Calculations on zinc blende cadmium telluride [#216] with r2SCAN meta-GGA (remark: doubtful) yield a mean electronic relative permittivity of 7.527, a mean lattice thermal conductivity at 300 K of 6.309 W/(m K), a mean lattice thermal conductivity at 300 K with a single isotope of each element of 6.444 W/(m K) and a long-wavelength refractive index (mean over directions) of 2.744. In the lab, it shows an electronic permittivity of 7.21, a thermal conductivity of 7.5 W/(m K) (300 K) and a refractive index of 2.67 (at 2000 nm). Calculations on tetragonal Ca2BeN2 [#139] (at the lattice parameters of Sr2BeN2) with DFT (PBEsol) (remark: doubtful) yield a mean electronic relative permittivity of 5.669 and a long-wavelength refractive index (mean over directions) of 2.381. Calculations on tetragonal CuInGa4S8 [#111] with DFT (PBEsol) (remark: doubtful) yield a mean electronic relative permittivity of 7.347, a mean lattice thermal conductivity at 300 K of 8.690 W/(m K), a lattice thermal conductivity across the c axis at 300 K of 9.519 W/(m K), a lattice thermal conductivity along the c axis at 300 K of 7.030 W/(m K), a mean lattice thermal conductivity at 300 K with a single isotope of each element of 8.803 W/(m K) and a long-wavelength refractive index (mean over directions) of 2.711. With r2SCAN+D4, we obtain for monoclinic ordered Rb2Se0.5S2.5 [#8] a mean electronic relative permittivity of 3.727 and a long-wavelength refractive index (mean over directions) of 1.930. With r2SCAN meta-GGA, we obtain for tetragonal Rb2PdH4 [#136] a mean electronic relative permittivity of 2.703, a long-wavelength refractive index (mean over directions) of 1.644 and a birefringence (extraordinary less ordinary index) of 0.022. Calculations on orthorhombic ordered Ba0.5Sr0.5HfO3 [#44] with DFT (PBEsol) yield a mean electronic relative permittivity of 4.625 and a long-wavelength refractive index (mean over directions) of 2.151. Calculations on hexagonal CaGaAsO [#186] (at the lattice parameters of CaAlAsO) with r2SCAN meta-GGA (remark: doubtful: two programs disagree under PBEsol) yield a mean electronic relative permittivity of 6.929, a long-wavelength refractive index (mean over directions) of 2.632 and a birefringence (extraordinary less ordinary index) of -0.577. Calculations on tetragonal Cs5AuO2S [#123] with DFT-LDA (remark: doubtful) yield a mean electronic relative permittivity of 3.802 and a long-wavelength refractive index (mean over directions) of 1.950. Calculations on orthorhombic ordered Mg0.5Cd0.25Zn0.25Se [#25] with r2SCAN meta-GGA yield a mean electronic relative permittivity of 5.218 and a long-wavelength refractive index (mean over directions) of 2.284. With DFT (PBEsol), we obtain for YAgSeS [P3m1] (2 + 2 superlattice) a mean electronic relative permittivity of 8.091, a long-wavelength refractive index (mean over directions) of 2.844 and a birefringence (extraordinary less ordinary index) of -0.066. Calculations on orthorhombic BeCu2Br2Cl2 [#42] with DFT (PBEsol) yield a mean electronic relative permittivity of 4.201 and a long-wavelength refractive index (mean over directions) of 2.050. Calculations on monoclinic MgBeZn4Se2Te4 [#8] with DFT (PBEsol) yield a mean electronic relative permittivity of 7.783 and a long-wavelength refractive index (mean over directions) of 2.790. With GAM, we obtain for cubic CuGaC4N4 [#215] a mean electronic relative permittivity of 2.740, a long-wavelength refractive index (mean over directions) of 1.655 and a birefringence (extraordinary less ordinary index) of 0.000. With DFT (PBEsol), we obtain for tetragonal CsBaSb [#129] (remark: doubtful) a mean electronic relative permittivity of 6.162 and a long-wavelength refractive index (mean over directions) of 2.482. With r2SCAN+D3(BJ)-ATM, we obtain for monoclinic CsK2TlF4 [#8] a mean electronic relative permittivity of 2.493 and a long-wavelength refractive index (mean over directions) of 1.579. With r2SCAN meta-GGA, we obtain for tetragonal Rb2N3I [#127] a mean electronic relative permittivity of 2.735, a long-wavelength refractive index (mean over directions) of 1.654 and a birefringence (extraordinary less ordinary index) of -0.118.